First-principles data

SevenNet-0 (machine-learned potential) run on ordered Sr₃Si₀.₅Ge₀.₅O (Pmma), ε_biax = +1.6% in the (001) plane finished: atomic volume = 26.8 Å³/atom
SevenNet-l3i5 (machine-learned potential) run on MnCoNi2 (F-43m) finished: atomic volume = 11.0 Å³/atom
MACE-MPA-0+D3(BJ) (machine-learned potential) run on wurtzite indium monoantimonide (P6₃mc) finished: atomic volume = 34.7 Å³/atom [experimental value: InSb (F-43m): volume 33.98 Å³/atom (diffraction)]
DFT-LDA run on Hg2PBr (R3m) finished: atomic volume = 28.1 Å³/atom
DFT (PBEsol) run on YFe2Si2 (I4/mmm), +2% biaxial strain in the (001) plane finished: atomic volume = 14.9 Å³/atom
DFT (PBE) run on YInGa₂O₆ (R3), ε_biax = +3% in the (101̄0) plane finished: atomic volume = 12.4 Å³/atom
SevenNet-0 (machine-learned potential) run on ordered W₀.₅Mo₀.₅O₂ (Pnc2) (remark: doubtful: it relaxed to a cell whose proportions differ from the given one's by over 8%) finished: atomic volume = 12.4 Å³/atom
GFN1-xTB (tight binding) run on hexagonal boron nitride finished: atomic volume = 9.2 Å³/atom [experimental value: volume 9.04 Å³/atom (diffraction)]